First-principles data

## wurtzite CdSe (P63mc), 1.5 GPa
DFT (PBEsol) results
lowest ω_opt(Γ) (< 0 if imaginary): 25.65 cm^-1
orientation-averaged phonon thermal conductivity at 300 K: 5.965 W/(m K)
phonon thermal conductivity κ_ph in the plane normal to c at 300 K: 5.608 W/(m K)
phonon thermal conductivity along the c-axis at 300 K: 6.681 W/(m K)
isotopically pure lattice thermal conductivity κ_pure at 300 K, averaged over x, y and z: 6.120 W/(m K)
measured: CdSe (P63mc) at ambient pressure: thermal conductivity = 9 W/(m K) (295 K); CdSe (hexagonal, point group 6mm, P63mc) at ambient pressure: thermal conductivity = 6.2 W/(m K) (single crystal, in the basal plane, 293 K), thermal conductivity = 6.9 W/(m K) (single crystal, along c, 293 K)

## famatinite-type InGa3P4 (I-42m)
GLLB-SC results
computed smallest valence-to-conduction band gap at the same k-point: 2.316 eV